1. Dy₂Ir₂Sn (space group C2/c): DFT-r2SCAN (remark: 4f moments left out) net spin moment 0.00 Bohr magnetons per atom
2. t-LaVO₄, manganese substituting for vanadium: the study of a defect in HSE06 (with r²SCAN's lattice and size correction) donor level below the CBM (HSE06) 3.41 eV, defect acceptor charge transition level (CTL) relative to EV from the HSE06 hybrid functional 2.93 eV, HSE06-calculated depth ΔE of the deepest defect level from the closer of Ec and Ev 1.75 eV
3. ZnO (space group F-43m): DFT-r2SCAN elongation of the equilibrium crystal habit 1, flatness of the Wulff construction 1, weighted surface energy γ̄ (Wulff shape) 1.144 J m-2, energy of formation of a 5 nm nanocrystal -1.512 eV per atom, sphericity of the equilibrium crystal shape 0.90
4. Li₂ZnSnTe₄ (space group I-42m): DFT-r2SCAN modulus of rigidity 13 GPa, tensile modulus 34 GPa
5. ilmenite-type MgMnO₃: r²SCAN+rVV10 average volume per atom 9.6 A^3/atom
6. tetragonal SrTiO₃: a search for hops corrected in HSE06 (with a learned potential, which alone relaxed some or all structures) (remark: here with no correction for the supercell's size) O vacancy migration barrier for 3D diffusion (HSE06) 0.33 eV
7. Sc₂AlHf₂N₃ (space group P6₃/mmc), neutral aluminum vacancy: DFT-r2SCAN change in total cell magnetization due to one vacancy 3.49 μ_B
8. (101) Mg₄Mn₅Te₃O₁₈ surface (space group P-1): r²SCAN+U surface energy σ 1.07 J m-2
9. Al6C3N2 (space group R-3m): DFT-r2SCAN modulus of rigidity 120 GPa, tensile modulus 294 GPa
10. CaNb₂O₆ (space group P2₁/c): derived from a search for surface states (r²SCAN) fraction of the bulk semilocal band gap retained at the surface 87 %
11. ZrTiMo (space group I4mm): DFT-r2SCAN calculated bandgap 0.00 eV
12. Ag₂CuPS₄ (space group I-4): DFT-r2SCAN formation enthalpy -0.29 eV per atom
13. SrCuP (space group P63/mmc): DFT-HSE06 net spin moment 0.00 Bohr magnetons per atom
14. Ni₃Si₂ (space group Cmcm), hydrogen interstitial: DFT-r2SCAN binding energy (BE) of one additional H atom -0.25 eV, relaxation volume Ω_rel of an interstitial hydrogen atom 3.6 Å^3, change in the cell's net magnetic moment due to a single hydrogen interstitial 0.00 μ_B
15. (10-12) Lu₄AlN₃ surface (space group P6₃/mmc): DFT-r2SCAN work function Φ 3.00 eV
16. NiPd₃Sb₂ (space group Cmc2₁): DFT-r2SCAN crystal density 10.22 g/cm³, energy above the lowest-energy combination of other phases 30 meV/atom, atomisation energy per atom 4.03 eV per atom, N(EF) 0.26 per eV per atom
17. LiPd₂Sb₂ (space group P-6m2): DFT-r2SCAN net spin moment 0.00 Bohr magnetons per atom
18. Pt₂Al₃ (space group P-3m1): DFT-r2SCAN net spin moment 0.00 Bohr magnetons per atom
19. Gd2HgO4 (space group P-3m1): DFT-r2SCAN maximum on-site magnetic moment 6.84 μ_B, net magnetization 0.00 T, energy change from FM to the most stable non-FM ordering -3 meV per magnetic atom
20. calcite-type AlBO₃: HSE06 with spin-orbit coupling where it matters, over all directions conduction-band effective mass 0.95 m_0
21. CdTe: DFT-HSE06 calculated bandgap 1.51 eV; vs measured: band gap = 1.45 eV (bulk)
22. zinc-blende InAs (space group F-43m): DFT-r2SCAN calculated bandgap 0.06 eV; vs measured: band gap = 0.36 eV
23. (10-14) HfTaC₂ surface (space group R-3m), sites: 1: RPA, on RPBE's structures RPA adsorption energy of O 0.09 eV
24. ZrH₂As₂O₆ (space group P-3m1): r²SCAN+D4 average volume per atom 13.5 A^3/atom
25. (331) half-Heusler ZrPtSn surface: DFT-r2SCAN (remark: may be polar) surface energy σ 1.94 J m-2
26. Mn₃Al₂B₂ (space group Cmmm): DFT-r2SCAN calculated bandgap 0.00 eV
27. SrZr(PO4)2 (space group P-1): r²SCAN+rVV10 formation enthalpy -3.11 eV per atom
28. Co₃GaSn₂ (space group P6/mmm): DFT-r2SCAN formation enthalpy 0.01 eV per atom
29. 3R-Lu₂CCl₂: r²SCAN+rVV10 net spin moment 0.00 Bohr magnetons per atom
30. (0001) InGeTe₃ surface (space group P-31m): r²SCAN+rVV10 ionisation energy 5.49 eV
31. TbNiB₄ (space group I4/mmm): DFT-r2SCAN (remark: 4f moments left out) net spin moment 0.00 Bohr magnetons per atom
32. (010) Y₃Au₄Al₇ surface (space group Immm): DFT-r2SCAN work function Φ 4.03 eV